Calculated properties

Crystal	Symmetry	Case	Method	Remark	Result	observed
orthorhombic Cu₂SnTe₃	Imm2	-0.8% biaxial strain in the (001) plane	PBEsol+D3	-	calculated electronic band gap 0.00 eV	-
cubic Pt₆Zn₂N	Fm3̄m	-	PBEsol	-	formation enthalpy 0.03 eV/atom	-
orthorhombic TaMo₅	Cmmm	at 15 GPa	r²SCAN	-	lowest ω_opt(Γ) (< 0 if imaginary) 174.5 cm-1	-
trigonal MgThI₆	P3̄1m	-	r2SCAN+D3(BJ)	-	formation enthalpy -1.58 eV/atom	-
orthorhombic LaIBr₂	Cmc2₁	-	rVV10	without LO-TO splitting	highest-frequency Γ mode without LO–TO splitting 159 cm-1	-
trigonal ordered In₁.₅Al₀.₅AsBi	P3m1	-	HISS	-	volume per atom 31.0 A^3/atom	-
cubic ZrPdAuZn	F4̄3m	-	AM05	-	average DOS within approximately ±0.2 eV of the Fermi level 0.611 states/eV per atom; mean magnitude of the group velocity on the Fermi surface 5.034 10⁵ m/s	-
LiCaSeCl	R3m	-	PET-OMAD-S (machine-learned potential)	without LO-TO splitting	highest-frequency Γ mode without LO–TO splitting 351 cm-1	-
L12 MnNi3	Pm-3m	-	HSE06	-	lowest ω_opt(Γ) (< 0 if imaginary) 206.7 cm-1	-
orthorhombic In₅GaP₄Sb₂	C222	-0.5% uniaxial strain along [010]	PBEsol	-	strain energy per atom 0.106 meV per atom; uniaxial stress (+ tensile, − compressive) -0.234 GPa	-
tetragonal La₂TiNbGe₂	P4̄m2	+2% biaxial strain in the (001) plane	HSE06	-	average DOS within approximately ±0.2 eV of the Fermi level 0.576 states/eV per atom; strain energy per atom 9.578 meV per atom; half-trace of the in-plane stress tensor (compression negative) 3.062 GPa	-
RuNiMgGa	F-43m	on the lattice of RuNiZnGa	r²SCAN	-	total magnetic moment per atom 0.00 μB per atom	-
HfSi2GeO8	Cmm2	-	optPBE-vdW	-	orientationally averaged effective hole mass (harmonic average) 1.770 m_0	-
orthorhombic ordered Al₁.₅Ga₀.₅SbBi	Fmm2	-3% uniaxial strain along [010], other dimensions held	r²SCAN	without LO-TO splitting	highest-frequency Γ mode without LO–TO splitting 331 cm-1	-
cubic Hf₃Te	Pm3̄m	-	MS0	-	average DOS within approximately ±0.2 eV of the Fermi level 0.945 states/eV per atom; mean magnitude of the group velocity on the Fermi surface 3.936 10⁵ m/s	-
cubic ordered Ba₀.₅Sr₀.₂₅Ca₀.₂₅	F4̄3m	-	WC	-	average DOS within approximately ±0.2 eV of the Fermi level 1.589 states/eV per atom	-
hexagonal V₄AgAlC₂	P6̄m2	-	OFR2	doubtful: it includes the strain energy of another functional's geometry	formation enthalpy -0.45 eV/atom	-
orthorhombic WP	-	+4.5% biaxial strain in the (001) plane	r²SCAN	-	volume per atom 15.3 A^3/atom	unstrained WP (Pnma): volume 14.39 Å³/atom (diffraction)
trigonal ScGe₂BiSe₅	P3m1	-	LDA	-	volume per atom 24.1 A^3/atom	-
RbMgAgTe2	I-4m2	+1% uniaxial strain along [001]	r²SCAN	without LO-TO splitting	highest-frequency Γ mode without LO–TO splitting 250 cm-1	-
tetragonal ZnTiN₂	I4̄2d	+1.12% shear strain between [001] and [100]	DD-PBE0	-	calculated electronic band gap 2.62 eV	-
tetragonal Ti₂Nb₂C₃	I4/mmm	on the lattice of Ti2W2C3	MS-B86bl	-	average DOS within approximately ±0.2 eV of the Fermi level 0.530 states/eV per atom	-
orthorhombic ordered GdMnSi₂.₅Ge₀.₅	Amm2	-	r²SCAN	-	average DOS within approximately ±0.2 eV of the Fermi level 0.519 states/eV per atom; electron spin polarization in an energy window around E_F -30.90 %; polycrystalline shear modulus in the Voigt-Reuss-Hill approximation 51.09 GPa; Hill-averaged Young's modulus 130.8 GPa; largest local spin magnetic moment μ_spin 7.026 μ_B; VRH Poisson's ratio 0.280	-
cubic ScTi₃N₄	Pm3̄m	-	LDA	-	average DOS within approximately ±0.2 eV of the Fermi level 0.394 states/eV per atom	-
Sr2CN2F2	P-3m1	+0.5% uniaxial strain along [1-100]	HSE06+BSE	-	binding energy of the lowest Q = 0 exciton 1.335 eV; real part of the complex refractive index at 589 nm with excitonic effects 1.676	-
trigonal RbAu₃Te₂	P3̄m1	-	r²SCAN	-	formation enthalpy -0.42 eV/atom	-
rhombohedral ZrTe₂	R3̄m	-	HSE06+D3(BJ)	without LO-TO splitting	highest-frequency Γ mode without LO–TO splitting 234 cm-1	-
monoclinic ZnInAl₃	Cm	-	LDA	-	average DOS within approximately ±0.4 eV of the Fermi level 0.388 states/eV per atom	-
hexagonal KHIBr	P6₃mc	-	PET-OMat-S+D3(BJ) (machine-learned potential)	-	volume per atom 40.0 A^3/atom	-
rhombohedral Ge₂O₃	R3̄	-	HSE06+BSE	-	binding energy of the lowest Q = 0 exciton 0.580 eV; lowest optically allowed excitonic transition energy 3.965 eV; real part of the complex refractive index at 589 nm with excitonic effects 2.209	-
monoclinic ordered Zn₀.₈Cd₀.₂S₀.₄Te₀.₆	Cm	-	HSE06	-	formation enthalpy -0.70 eV/atom	-
orthorhombic Pb₂MgSSe₂	Imm2	+1.5% uniaxial strain along [100], other dimensions held	r²SCAN	without LO-TO splitting	highest-frequency Γ mode without LO–TO splitting 206 cm-1	-